PBEsol gives the V$_\text{Si}^{0}$ defect (site 3 of 5) in GeSi$_5$C$_5$Sn [P3m1] (36-atom cell, from the pure elements) an E$_f$ of 5.03 eV.

HSE06 predicts that a (0001)-oriented film of Ba$_3$GaN$_3$ (about 8 Å thick (on the ordered crystal's own axes)) has a calculated VBM–CBM gap of 1.38 eV.

RPBE gives a (001)-oriented CoCu$_5$ surface [P2/m] (6.2 Å film) a workfunction of 4.67 eV.

When TaS2 (P63/mmc) is measured, the formation enthalpy is -354 kJ/mol (powder, Kubaschewski's thermochemical tables). PET-OMAD-S (machine-learned potential) predicts that 2H-TaS$_2$ (remark: doubtful: it includes the strain energy of another functional's geometry) has a heat of formation of -1.13 eV/atom.

PBE+D3 gives the V$_\text{In}^{0}$ defect in WZ InP (36-atom cell) (remark: doubtful: the moment doesn't fit the electron count, so bands are partly filled on this k-mesh) a net spin magnetic moment per cell of 1.498 μ_B and a maximum local spin moment of 0.239 μ_B.

SevenNet-l3i5+D3(BJ) (machine-learned potential) predicts that the N$_\text{O}$ defect (site 5 of 5) in Y$_2$GeSiO$_7$ [Cm] (1 in 21) has a substitution energy of 5.36 eV.

PBE gives K2Pd3Te4 [Fddd] a directional harmonic mean hole mass ⟨1/m$_h$*⟩⁻¹ of 0.687 m_0.

PBE gives a (110)-oriented TlBi surface [F$\bar{4}$3m] (12.4 Å film) a surface energy σ of 0.20 J m⁻².

r2SCAN predicts that the W$_\text{Te}^{0}$ defect in WSeTe [P6$_3$mc] (24-atom cell) has a calculated energy gap between occupied and unoccupied states of 0.000 eV.

PBE0 gives a 2D sheet of BiIr2NbS8 (remark: doubtful) an ionization potential (IP) of 6.68 eV.

When Ti (P63/mmc) is measured, the mean surface energy is 1.7 J/m². MACE-MPA-0 (machine-learned potential) predicts that a (10$\bar{1}$0)-oriented omega-phase Ti surface (10.6 Å film) has a surface energy σ of 2.28 J m⁻².

RPBE gives the (110) surface of CoTi [Pm-3m] (16.6 Å film) (remark: doubtful) a net magnetization of 0.24 μB per atom.

PBE predicts that the (100) surface of YNbO4 [P21] (5.1 Å film) has an ionization potential (IP) of 6.55 eV.

PW91 gives a (10$\bar{1}$0)-oriented film of MnZnTe$_2$ (about 11 Å thick, with Se for the outermost Te) a net magnetization of 1.21 μB per atom.

r2SCAN+rVV10 gives B2CSe [R3m] (remark: doubtful) a CBM effective mass of 0.50 m_0.

r2SCAN gives a (010)-oriented TiSi surface [Cmmm] (10.5 Å film) a DOS near E$_F$ (about ±0.2 eV) of 0.690 states/eV per atom.

In the lab, RuAs2 (Pnnm) shows a volume of 16.61 Å³/atom (diffraction). PBE gives marcasite-type RuAs$_2$ [Pnnm] a volume per atom of 17.4 Å3/atom.

PBEsol predicts that the (11-20) surface of BaAg2S2 [P-3m1] (8.8 Å film) has an ionization potential (IP) of 4.12 eV.

PET-OMat-S (machine-learned potential) gives SnGeCSi$_5$ [Amm2] a B$_0$ of 78 GPa.

CHGNet 0.3.0 (machine-learned potential) predicts that the (11-20) surface of GeC [R-3m] (8.1 Å film) has a surface energy σ of 0.40 J m⁻².

PBEsol gives a neutral N vacancy (next to 3 Si) in Zr3Si3N8 [R3] (28-atom cell) a net spin magnetic moment per cell of 0.945 μ_B and a maximum local spin moment of 0.067 μ_B.

MACE-MPA-0 (machine-learned potential) gives the Bi$_\text{Si}$ defect (next to 4 Mo, 2 Si and 4 W) in W$_2$Mo$_3$Si$_3$ [C2/c] (1 in 12) a substitution energy of 4.42 eV.

PBEsol gives a (10$\bar{1}$0)-oriented VMoO$_2$ surface [P$\bar{3}$m1] (4.7 Å film) (remark: doubtful: the cells may differ in a second way, such as a distortion that only some of them made, so their differences needn't come from the stated change) a workfunction of 4.18 eV.

PBE predicts that the Zn$_\text{In}$ defect in ordered Al$_{0.75}$In$_{0.25}$N [P$\bar{4}$3m] (1 in 4) has a substitution energy of 1.05 eV.